First-principles data

In the lab, HfO2 (P21/c) shows a volume of 11.53 Å³/atom (diffraction). Within PW91, tetragonal hafnium(IV) oxide is found to have an atomic volume of 11.3 Å^3/atom.
In experiments on CaSnO3 (Pm-3m), the volume is 10.97 Å³/atom (diffraction). calcium metastannate [P4mm, tetragonal] was studied in rigid-ion Morse (force field), where its atomic volume equals 13.0 Å^3/atom.